trigonal cesium bismuth bromide, +1.5% biaxial strain parallel to (0001) / PBEsol (remark: without LO-TO splitting) / highest-frequency Γ mode without LO–TO splitting 186 cm⁻¹ [observed: unstrained Cs3Bi2Br9 (trigonal (I), P-3m1): highest zone-centre phonon = 192 cm⁻¹ (powder, 300 K, Raman)]